Calculated properties

orthorhombic ScGa2AlN4 [Amm2], +0.75% uniaxial strain along [100]
functional: DFT (r2SCAN)
volume: 12 A^3/atom

tetragonal Nb2WAu2 [I4/mmm]
functional: DFT-LDA
volume: 17 A^3/atom

tetragonal Sc3WZn2 [P4/mmm]
functional: DFT (PBEsol)
volume: 18 A^3/atom

Cs2ZrCl6 [P-3m1], +1% uniaxial strain along [1-100]
functional: hybrid DFT (HSE06)
volume: 33 A^3/atom
lab value: unstrained Cs2ZrCl6 (Fm-3m): volume = 31.50 Å³/atom (diffraction)

trigonal Ga4P3As [P3m1]
functional: hybrid DFT (HSE06)
volume: 21 A^3/atom

tetragonal MgHgGe2As4 [I-4]
functional: vdW-DF2
volume: 29 A^3/atom

HfTi2C2N [P3m1]
functional: SCAN
volume: 11 A^3/atom

cubic PdAl2 [Fm-3m]
functional: rSCAN
volume: 17 A^3/atom

SbSBr [C2/m], at 2 GPa
functional: HSE06+D3
volume: 25 A^3/atom
lab value: SbSBr (Pnma) at ambient pressure: volume = 26.01 Å³/atom (diffraction)

monoclinic InGaSe2 [C2/c]
functional: MACE-MPA-0 (machine-learned potential)
volume: 28 A^3/atom

cubic Ba2LuPO6 [Fm-3m], -0.8% biaxial strain in the (001) plane
functional: r²SCAN+rVV10+SOC
volume: 12 A^3/atom

α-carbon monoxide [P213]
functional: r²SCAN+D3(BJ)-ATM
volume: 21 A^3/atom